crystal, symmetry, case, measured, functional, average volume per atom [Å³ per atom]
C2H6O6, #14, at a pressure of 3 GPa, "C2H6O6 (P21/c) at ambient pressure: volume 8.75 Å³/atom (100 K, diffraction)", r²SCAN+D3(BJ), 7
ZrTiVN4, #36, -, -, PBEsol, 10
Cu2Ni3Sn2, #12, "biaxial ε_∥ = +1.5%, (001) plane", -, PBEsol, 16
CsInBiH, #156, "biaxial ε_∥ = -2%, (0001) plane", -, HSE06, 33
PdPtAu7, #162, -, -, EAM (force field), 16
MgHg2ZnTe4, P-4m2, +1% uniaxial strain along [001], -, PBEsol, 33
MgAg2GeTe4, C2, -, -, r2SCAN, 32
ordered Cd0.25Zn0.75Se, #121, -, -, HSE06, 24